In$_{3}$HfN$_{4}$ [Pm$\bar{3}$m, cubic], ε$_{biax}$ = +0.8% in the (110) plane; HSE06; volume: 12.7 Å^3/atom
YSF [Pnma, orthorhombic], ε$_{biax}$ = -1% in the (001) plane; r2SCAN+D3(BJ); volume: 19.9 Å^3/atom; vs experiment: unstrained YSF (P63/mmc): volume 19.75 Å³/atom (diffraction)
Ge$_{5}$SSe$_{2}$Te$_{2}$ [R3m, rhombohedral]; MACE-MPA-0 (machine-learned potential); volume: 23.8 Å^3/atom
FeMnB$_{2}$ [Imm2, orthorhombic]; OFR2; volume: 8.3 Å^3/atom
AuPt2Zn [I-4m2], -3% biaxial strain in the (001) plane; MACE-MPA-0 (machine-learned potential); volume: 15.5 Å^3/atom
Ga3Al2P2Bi3 [R3m]; PET-MAD-S 1.6 (machine-learned potential); volume: 27.2 Å^3/atom
Ga$_{4}$N$_{3}$P [Cm, monoclinic]; SCAN+rVV10; volume: 13.3 Å^3/atom
Si$_{4}$Ge$_{3}$Sn [Cm, monoclinic]; PET-OMAD-S (machine-learned potential); volume: 23.4 Å^3/atom